First-principles data

crystal & symmetry & case & functional & remark & result & experiment \\
\hline
tetragonal MoGeSi & I4mm & biaxially strained by +2.4% in the (110) plane, cell otherwise fixed & r2SCAN+rVV10 & - & near-Fermi-level density of states (DOS, window half-width ≈ 0.2 eV) 0.109 states/eV per atom & - \\
trigonal GaAlSb$_{2}$ & P3m1 & ε_[1-100] = +1%, uniaxial & LDA & - & elastic strain energy 0.718 meV/atom; stress along the uniaxial loading direction (positive for tension) 0.846 GPa & - \\
monoclinic SnSi$_{3}$O$_{8}$ & C2 & - & rigid-ion Morse (force field) & - & bulk modulus K 10 GPa & - \\
trigonal NbBGe$_{2}$ & P3m1 & in the unit cell of VBGe$_{2}$ & PBEsol & - & calculated band gap 0.00 eV & - \\
β-Sn & - & - & MACE-MPA-0 (machine-learned potential) & - & shear modulus (VRH average) 12.09 GPa; polycrystalline Young's modulus (Hill) 33.32 GPa; C$_{11}$ 69.40 GPa; C$_{12}$ 42.58 GPa; C$_{13}$ 26.65 GPa; C$_{33}$ 80.26 GPa & shear modulus 18.4 GPa (β, 293 K), Young's modulus 55 GPa (298 K), C11 73.2 GPa, C12 57.9 GPa (β, single crystal, 77 K), C13 44.2 GPa (tetragonal, single crystal, 288 K, adiabatic), C33 90.6 GPa (tetragonal, single crystal, 298 K) \\
tetragonal Cd$_{3}$SnS$_{2}$Te$_{2}$ & P4/mmm & under 2 GPa pressure & PET-OMat-S (machine-learned potential) & - & volume 25.2 A^3/atom & - \\
Mn2CrFe3O8 & R-3m & - & r2SCAN & - & calculated E$_{CBM}$ − E$_{VBM}$ over the mesh k-points only (may exceed the true E$_{g}$, taken as 0 if below 0.1 eV) 0.44 eV & - \\
AuCu3-type ScIn$_{3}$ & - & - & LDA & - & volume 21.3 A^3/atom & volume 22.18 Å³/atom (diffraction) \\
monoclinic Sb$_{4}$STe$_{5}$ & Pm & - & PET-OMAD-S+D3(BJ) (machine-learned potential) & - & formation energy -0.14 eV/atom & - \\
hexagonal TiMo$_{3}$S$_{8}$ & P-6m2 & (0001) biaxial strain, ε = -2% & r2SCAN+D3(BJ) & doubtful: the average over energy may be far from the value at the Fermi level itself, and can even change the other way & near-Fermi-level density of states (DOS, window half-width ≈ 0.4 eV) 0.111 states/eV per atom & - \\
hexagonal Nd$_{3}$NiB$_{3}$C$_{3}$ & P6$_{3}$/m & - & PBE & - & formation energy -0.01 eV/atom & - \\
GaTe & - & two-dimensional structure & HSE06@PBE & - & electron affinity 3.48 eV & - \\
rhombohedral KNbO$_{3}$ & - & initial space group R3m & HSE03 & - & calculated band gap 3.52 eV & - \\
tetragonal LaNdCuO$_{4}$ & I4mm & - & LDA & - & electron spin polarization in an energy window around E$_{F}$ 95.02 %; largest local spin magnetic moment μ$_{spin}$ 2.743 Bohr magnetons & - \\
monoclinic Fe$_{3}$CoPd$_{3}$ & Cm & - & PET-OMat-S (machine-learned potential) & - & volume 13.4 A^3/atom & - \\
orthorhombic In$_{4}$As$_{3}$Sb & Amm2 & (001) biaxial strain, ε = -4.5% & PET-OMat-S (machine-learned potential) & - & volume 30.0 A^3/atom & - \\